Si1 Te6 Y3 (space group P-1) by HSE06 -> calculated minimum direct energy gap 1.18 eV
Co4 Fe5 Ge3 O16 (space group C2) by HSE06 -> calculated minimum direct energy gap 0.87 eV, density 5.61 g/cm3
Tl2AgGaF6 (space group R-3) by HSE06 -> calculated minimum direct energy gap 4.79 eV
cubic barium titanate (space group Pm-3m) by HSE06 -> calculated minimum direct energy gap 3.33 eV, density 6.16 g/cm3, decomposition energy ΔEd (compound minus competing phases) 12 meV per atom; vs experiment: band gap = 3.41 eV (thermal gap from high-temperature equilibrium conductivity (above 600 C), conductivity minimum vs PO2), density = 6.02 g/cm³ (cubic)
Na2BaMn(PO4)2 (space group P-3m1) by r²SCAN+U -> calculated minimum direct energy gap 4.50 eV
Ag1 F3 Zn1 (space group P4/mmm) by r²SCAN+U -> calculated minimum direct energy gap 1.67 eV
Ba1 P3 (space group C2/m) by HSE06 -> calculated minimum direct energy gap 0.56 eV
In2 O7 Sr1 Ta2 (space group C2/m) by r²SCAN+rVV10 -> calculated minimum direct energy gap 1.49 eV
Ag1 Lu1 S2 (space group I41md) by HSE06 -> calculated minimum direct energy gap 3.21 eV
Ga2 Ge2 Sn1 Te3 (space group R3m) by HSE06 -> calculated minimum direct energy gap 0.47 eV
BPS4 (boron thiophosphate) (space group I222) by HSE06 -> calculated minimum direct energy gap 3.50 eV; vs experiment: BPS4 (alloy, Ibam): band gap = 3.3 eV (UV-vis-NIR spectroscopy)
Rb2NaHoF6 (space group I4/m) by HSE06 (remark: 4f levels left out) -> calculated minimum direct energy gap 8.74 eV